Pb2TiSnO6 in No. 225; r²SCAN; electron band mass: 0.30 m₀
CsAlS2 in No. 15, ε_[010] = -2.25%, uniaxial; LDA; V/N: 28 Å³/atom
Pt in R-3m; PBEsol+SOC; calculated band gap Eg: 0.0 eV [lab value: Pt (Fm-3m): band gap 0 eV (a metal, no gap)]
C10H12O8 in No. 2; r2SCAN+D3(BJ); lowest Γ-point phonon frequency excluding acoustic modes (imaginary reported as negative): 47.90 cm^-1
Rb2AgLaCl6 in No. 225; r²SCAN; calculated band gap Eg: 4.0 eV
IrNi2Cu2Al5 in No. 99; r²SCAN; density of states N(E) averaged over approximately EF ± 0.2 eV: 0.253 states/eV per atom
CoCuAl2 in No. 139, ε_[110] = +2%, uniaxial; r²SCAN; mean lateral strain ε_lat: -0.755 %
LuZrFeGe2 in C2/m; r²SCAN; V/N: 18 Å³/atom
C4F6 in No. 166, biaxially strained by +3% in the (0001) plane; HISS; calculated band gap Eg: 8.6 eV
Zr3Si5C8 in No. 156; r²SCAN; density: 4.211 g/cm³; mean nearest-neighbour distance: 1.937 angstrom; unit-cell edge length a: 3.272 angstrom; unit cell dimension c: 21.70 angstrom; avg. NN distance at the Zr site (4 neighbors): 2.134 angstrom
HfSnMo2O10 in No. 2; r²SCAN (remark: doubtful); mh* (harmonic average over directions): 2.869 m₀
MgCd3SeTe3 in No. 8; r²SCAN; ΔHf: -0.7 eV per atom
PuSn in No. 225; r²SCAN (remark: not the ground state); density of states N(E) averaged over approximately EF ± 0.2 eV: 3.218 states/eV per atom; average Fermi velocity: 1.928 10⁵ m/s; spin polarization around the Fermi energy: 54.13 %; largest single-site spin moment (m_max): 5.064 Bohr magnetons
RuNi3SiGe in No. 187; rSCAN; ΔHf: -0.2 eV per atom
Sr2UMgO6 in No. 225; LDA+U; mh* (harmonic average over directions): 3.074 m₀
gamma′-AlCo3; HSE06; density of states N(E) averaged over approximately EF ± 0.2 eV: 0.254 states/eV per atom; spin polarization around the Fermi energy: 5.31 %; largest single-site spin moment (m_max): 1.593 Bohr magnetons
α-CF4 in C2/c; HSE06+D3 (remark: doubtful); mh* (harmonic average over directions): 9.056 m₀
Pt6Mn5Fe in No. 12; HSE06; calculated band gap Eg: 0.0 eV
Ag2Zn5Al in No. 139, initial space group I4/mmm; SevenNet-0 (machine-learned potential); C11: 87.96 GPa; C12: 90.15 GPa; C13: 75.68 GPa; C33: 104.9 GPa; C44: 0.48 GPa
MnRhO4 in No. 4; PBEsol+DMFT; largest local d moment surviving at long times in the paramagnet: 2.987 Bohr magnetons; largest equal-time local magnetic moment of any d shell: 3.195 Bohr magnetons
Ta2NbIr3Al3 in No. 38; TM (remark: doubtful: it includes the strain energy of another functional's geometry); ΔHf: -0.6 eV per atom
SrIr3Al2 in No. 191; SCAN+rVV10 (remark: doubtful: it includes the strain energy of another functional's geometry); ΔHf: -0.8 eV per atom
FeCl2F6 in No. 148, under 3 GPa; rev-vdW-DF2; V/N: 13 Å³/atom
SnSTe in No. 24; LDA (remark: doubtful: it relaxed to a cell whose proportions differ from the given one's by over 8%); ΔHf: -0.2 eV per atom
Hg3Zn2S5 in No. 8; HSE06; density: 6.336 g/cm³; mean nearest-neighbour distance: 2.414 angstrom; unit-cell edge length a: 13.43 angstrom; unit-cell parameter b: 4.026 angstrom; unit cell dimension c: 9.922 angstrom; conventional-cell β: 119.3 degrees
Mg2Sc6O in Fm-3m, at 6 GPa; r²SCAN; unit-cell edge length a: 8.860 angstrom; density: 3.193 g/cm³; mean nearest-neighbour distance: 2.399 angstrom; shortest Mg–neighbor distance in the first coordination shell: 3.133 angstrom; maximum first-shell bond length around magnesium: 3.133 angstrom; relative change in volume ΔV/V0: -7.590 %
Cs2BaClI3 in No. 71; r2SCAN0; V/N: 56 Å³/atom
TiMnFe2Ir2Al2 in Fmm2; PBEsol; V/N: 13 Å³/atom
Hg2Mg3Se5 in No. 160; r²SCAN; V/N: 28 Å³/atom
Pt3O8 in R-3, +2% biaxial strain in the (0001) plane; TM; density of states N(E) averaged over approximately EF ± 0.4 eV: 0.666 states/eV per atom; energy relative to the unstrained structure: 6.416 meV per atom; mean in-plane normal stress in the tension-positive convention: 5.001 GPa
Mg2AuInS4 in No. 121, ε_biax = +3% in the (001) plane, all other strains zero; PBEsol; electron band mass: 0.15 m₀
KTlI2 in No. 166; PBEsol; calculated Eg^dir: 2.850 eV